Computed values

- Ag1 Ca2 Ir1 Rh1 (space group No. 8): r2SCAN+SOC cell volume per atom 21 A^3/atom
- Co1 O6 Pb1 Ru1 (space group No. 149), at 4 GPa: LDA+U DOS within ~0.2 eV of E_F 0.599 states/eV per atom, spin polarisation in the vicinity of the Fermi level 23.95 %, highest spin moment of any atom 0.623 μ_B
- In1 Ni1 Ti1 (space group No. 189): SG4 computed energy band gap 0.0 eV
- SrPdF6 (space group R-3m): PBEsol+DMFT computed energy band gap 3.2 eV
- Ni3 Rh2 (space group No. 71), -1.5% equibiaxial strain in (100): r2SCAN (remark: doubtful: two programs disagree under PBEsol) magnetization M 0.9 μB per atom
- I3 Li6 N1 (space group No. 164): DD-RSH-CAM computed energy band gap 3.7 eV
- silver cyanide (AgCN) (space group No. 183): HSE06+BSE electron–hole binding energy of the lowest direct excitonic state 0.721 eV, first bright exciton energy E_X 3.453 eV, n(589 nm) with excitonic effects 2.126 [experiment: AgCN (R3m): refractive index 1.94 (at 589 nm, greatest principal value)]
- SrY2O4 (space group Cmcm): r2SCAN+rVV10 computed energy band gap 3.6 eV [experiment: SrY2O4 (Pnma): band gap 6.1 eV (vacuum-ultraviolet reflectance)]
- Co1 Cu5 (space group No. 123), +2.25% uniaxial deformation along [001]: r2SCAN DOS within ~0.2 eV of E_F 0.391 states/eV per atom, spin polarisation in the vicinity of the Fermi level -31.71 %, highest spin moment of any atom 1.959 μ_B, E_strain 2.120 meV per atom, tension-positive uniaxial stress 2.812 GPa
- Ni1 Sc2 Zn1 (space group No. 38): r2SCAN DOS within ~0.2 eV of E_F 0.798 states/eV per atom, average electron speed at the Fermi level 2.704 10⁵ m/s
- S6 Se2 Sn3 W1 (space group No. 156): LDA DOS within ~0.4 eV of E_F 0.184 states/eV per atom
- Mo2 Pt1 Ti3 (space group No. 123): TM computed energy band gap 0.0 eV
- As6 B1 Ga3 In2 (space group No. 25): PBEsol frequency of the lowest Γ-point optical mode (negative values denote imaginary frequencies) 37.01 cm^-1
- Au1 Ba2 Sb1 (space group No. 123): rVV10 (remark: doubtful: it includes the strain energy of another functional's geometry) formation energy -0.9 eV atom⁻¹
- Hf1 Sn2 Te8 Zr1 (space group No. 119): LDA cell volume per atom 34 A^3/atom
- B1 Pt2 (space group No. 58): WC DOS within ~0.2 eV of E_F 0.243 states/eV per atom
- Na2CdCl4 (space group Cmmm): r2SCAN formation energy -1.8 eV atom⁻¹
- Cr1 Pt3 (space group No. 221), using the CrAu3 cell parameters: PBEsol (remark: without LO-TO splitting) highest optical phonon frequency at Γ 135 cm^-1
- Pt1 Sn1 Y1 (space group No. 186): SevenNet-l3i5 (machine-learned potential) formation energy -1.1 eV atom⁻¹
- In3 Nb5 (space group No. 65): vdW-DF3-opt1 computed energy band gap 0.0 eV
- Mg2 Pb1 Sb4 Si1 (space group No. 82), -0.8% equibiaxial strain in (001): r2SCAN computed energy band gap 0.3 eV
- B2 Re1 Ti2 (space group No. 127): r2SCAN+SOC computed energy band gap 0.0 eV
- Zr3SSe5 (space group P3m1), +2% biaxial strain in the (0001) plane, other dimensions held: rVV10 frequency of the lowest Γ-point optical mode (negative values denote imaginary frequencies) 19.25 cm^-1
- Ti2Pt (space group I4/mmm): LDA+SOC DOS within ~0.2 eV of E_F 0.628 states/eV per atom, average electron speed at the Fermi level 4.301 10⁵ m/s
- Bi1 Cd1 P1 Si1 (space group No. 24): BEEF-vdW frequency of the lowest Γ-point optical mode (negative values denote imaginary frequencies) 28.82 cm^-1
- cesium niobate (CsNbO3) (space group No. 160): r2SCAN (remark: doubtful) harmonic mean of the directional hole effective masses 2.178 m_e
- Cd1 S1 Se4 Zn4 (space group No. 119): Stillinger-Weber (force field) cell volume per atom 23 A^3/atom
- Hf1 S1 Se3 Sn1 (space group No. 156): BEEF-vdW computed energy band gap 0.4 eV
- HfTi3Ge2 (space group Fmm2): HSE06 bulk elastic modulus 143 GPa
- Bi1 N1 Sr2 Zn1 (space group No. 11): r2SCAN calculated density 5.948 g cm⁻³, avg. NN distance r_NN 2.335 angstrom, cell length a 7.183 angstrom, cell length b 4.252 angstrom, c-axis lattice parameter 8.955 angstrom, angle between the a and c axes of the conventional cell 108.8 deg
- Br1 H1 I1 Y1 (space group No. 186), at 1 GPa: HSE06+D3 volume change -4.865 %
- Ba2 Bi3 P1 Zn4 (space group No. 21), +3% equibiaxial strain in (001): PET-MAD-S 1.6 (machine-learned potential) (remark: doubtful: it relaxed to a cell whose proportions differ from the given one's by over 8%; without LO-TO splitting) highest optical phonon frequency at Γ 196 cm^-1